Computed values

MACE-MPA-0 (machine-learned potential) predicts that Na4TeO5 [P-1, no. 2] has a volume of 13.0 Å³ per atom. In experiments on it, the volume is 11.88 Å³/atom (diffraction).

DFT-PBEsol gives ordered HfMo0.5W0.5Fe4 [P3m1, no. 156] (remark: doubtful) a volume of 12.4 Å³ per atom.

EAM (force field) gives PtNi4 [C2/m, no. 12] a volume of 11.3 Å³ per atom.

optB86b-vdW predicts that BiTiO3 [R-3c, no. 167] has a volume of 12.1 Å³ per atom.